Compound	Symmetry	Case	Method	Result	experiment
orthorhombic KAgZrS3	Cmcm, #63	neutral vacancy on the sulfur sublattice	r2SCAN+rVV10	change of the net moment by a vacancy 0.00 μB	-
orthorhombic Ni2Ir (131)	Cmcm, #63	-	r2SCAN+rVV10	surface energy 2.54 J/m2	-
tetragonal Mn3Ga (100)	I4/mmm, #139	-	r2SCAN	surface energy 1.61 J/m2	-
tetragonal LaAuAl3	I4mm, #107	-	r2SCAN	shear modulus 54 GPa; Young's modulus 135 GPa	-
cubic Gd3Pd6Al2	Im-3m, #229	-	r2SCAN	formation energy -0.88 eV/atom	-
monoclinic Cr4Sn3Sb(PO4)8	Cm, #8	-	r2SCAN+U	formation energy -2.24 eV/atom	-
Hf2Ni2Hg	Cmmm	-	r2SCAN	density 13.31 g/cm³; energy above competing phases 25 meV/atom; cohesive energy 4.93 eV/atom; states at Fermi level 0.59 per eV per atom	-
Nd2W3O12	C2/c	-	r2SCAN	volume 14.6 Å³/atom	volume = 14.36 Å³/atom (293 K, diffraction)
orthorhombic Ti5Sn (010)	Cmmm, #65	-	RPBE	adsorption energy of O by RPBE -3.11 eV; adsorption energy of CO by RPBE -3.15 eV; adsorption energy of O less that of CO by RPBE 0.04 eV	-
tetragonal ScIrAl5 (101)	P4/mmm, #123	-	r2SCAN	work function 3.81 eV	-
orthorhombic Sr3Fe2O5 (001)	Immm, #71	-	r2SCAN	adsorption energy of NH3 on a metal or metalloid ion -0.59 eV	-
trigonal Mg3HfCu8	P3m1, #156	-	r2SCAN	density 7.48 g/cm³; energy above competing phases 4 meV/atom; cohesive energy 3.69 eV/atom; states at Fermi level 0.50 per eV per atom	-